DFT results

| Crystal | Symmetry | System | Functional | Volume [Å³ per atom] | observed |
|---|---|---|---|---|---|
| CsRb2I3 | P-3m1 | - | rSCAN | 53.6 | - |
| fluorite-type PtAl2 | Fm-3m | +1.2% uniaxial strain along [111] | HSE06 | 17.2 | unstrained PtAl2 (Fm-3m): volume = 17.20 Å³/atom (diffraction) |